DFT results

Within SevenNet-0+D3(BJ) (machine-learned potential), Zn2SiO4 (zinc silicate) [#121] (remark: without LO-TO splitting) is found to have a top zone-centre optical mode of 875 cm⁻¹. Within HSE06, chalcopyrite silver gallium diselenide (at 1.5 GPa) (remark: without LO-TO splitting) is found to have a top zone-centre optical mode of 251 cm⁻¹. Experimentally, AgGaSe2 (I-42d) at ambient pressure has a highest zone-centre phonon of 252.1 cm⁻¹ (polarised infrared spectroscopy). Within PBEsol, Ir5RhSi4 [#12] (ε_biax = +1.2% in the (001) plane) (remark: without LO-TO splitting) is found to have a top zone-centre optical mode of 457 cm⁻¹. LuScTe2BrCl [#25] (ε_biax = -1.5% in the (001) plane) was studied in HSE06+D3 (remark: without LO-TO splitting), where its top zone-centre optical mode equals 286 cm⁻¹. Within HSE12s, Mg5Y [#65] (strained +2.4% in shear between [001] and [100]) (remark: without LO-TO splitting) is found to have a top zone-centre optical mode of 237 cm⁻¹. AlBN2 [#160] (ε_biax = +2% in the (0001) plane) was studied in PBEsol (remark: without LO-TO splitting), where its top zone-centre optical mode equals 1018 cm⁻¹. Al5P4As [#119] ([100] axis strained uniaxially by -2.4%) was studied in PBEsol (remark: without LO-TO splitting), where its top zone-centre optical mode equals 476 cm⁻¹. CsCl3 [#166] was studied in HISS (remark: without LO-TO splitting), where its top zone-centre optical mode equals 293 cm⁻¹. Sb4AlNAs4 [#82] ([110] axis strained uniaxially by -1%) was studied in PET-OMAD-S (machine-learned potential) (remark: doubtful: the cells may differ in a second way, such as a distortion that only some of them made, so their differences needn't come from the stated change; without LO-TO splitting), where its top zone-centre optical mode equals 380 cm⁻¹. Within rVV10, Sn3ZnO4 [#38] (ε_biax = -2% in the (001) plane) (remark: without LO-TO splitting) is found to have a top zone-centre optical mode of 510 cm⁻¹. Within PET-OMat-S+D3(BJ) (machine-learned potential), Cd2MgS2Te [#44] (remark: without LO-TO splitting) is found to have a top zone-centre optical mode of 351 cm⁻¹. Within EAM (force field), TaMo3Au2 [Amm2] (remark: doubtful: it relaxed to a cell whose proportions differ from the given one's by over 8%; without LO-TO splitting) is found to have a top zone-centre optical mode of 226 cm⁻¹.